Computed values

compound & space group & case & measured & theory & remark & result \\
\hline
Zn2SiGeN4 & Pc & - & - & PET-OMat-S (machine-learned potential) & - & bulk modulus 174 GPa \\
CdNi$_{3}$O$_{4}$ & - & 2D slab & - & DFT (PBE) & - & mean distance to the nearest neighbour 1.919 Å; height between the outermost atoms 0.000 Å; lattice constant a 5.654 Å; mean distance from Ni to its 4 nearest neighbours 1.949 Å; mean distance from Cd to its 4 nearest neighbours 2.162 Å \\
monoclinic NaOH & - & Ba$_{Na}$, 6.25% Ba doping & - & DFT (r2SCAN) & - & lattice constant a 3.390 Å; lattice constant b 3.450 Å; lattice constant c 6.340 Å; mean distance from the doped site to its 11 nearest neighbours 2.803 Å; change in volume per atom 13.80 % \\
tetragonal Ti$_{2}$PdZn & P4/mmm & - & - & PET-OMAD-S (machine-learned potential) & doubtful: it relaxed to a cell whose proportions differ from the given one's by over 8% & volume 15.1 Å³/atom \\
CoNiSi4 & Pmmn & neutral Co-on-Ni antisite, 24-atom cell & - & DFT (LDA) & - & density of states within about 0.4 eV of the Fermi level 0.235 states/eV per atom \\
tetragonal KNa$_{3}$Te$_{2}$ & P$\bar{4}$m2 & - & - & DFT (PBE) & doubtful & hole mass (harmonic mean over directions) 0.892 m_e \\
rhombohedral BeSiP$_{2}$ & R3m & - & - & PBE+D3(BJ) & doubtful: it includes the strain energy of another functional's geometry & formation energy -0.31 eV/atom \\
KSbSe2 & P2/c & (001) surface, 12.5 Å film & - & DFT (PBE) & - & ionization energy 4.83 eV \\
ordered In$_{0.5}$Ga$_{0.5}$AlO$_{3}$ & R3 & neutral $\mathrm{v_{O}}$ center (3-fold site), 40-atom cell, from the pure elements & - & MACE-MPA-0 (machine-learned potential) & - & formation energy 5.52 eV \\
monoclinic TaTi$_{2}$SnSe$_{8}$ & P2/m & neutral v$_{Se}$ (site 3 of 4), 24 atoms per supercell & - & optB88-vdW & - & density of states within about 0.4 eV of the Fermi level 0.528 states/eV per atom \\
MgZnO2 & Pmc21 & - & MgZnO2 (alloy, P63mc): band gap = 4.5 eV (film) & GW (G₀W₀@PBEsol) & - & calculated band gap 3.65 eV \\
spinel ZnIn$_{2}$O$_{4}$ & Fd$\bar{3}$m & neutral v$_{In}$, 28 atoms per supercell & - & DFT (PBE) & - & mean outward shift of the defect site's first shell of neighbours 0.190 Å; largest shift of a host atom 0.216 Å \\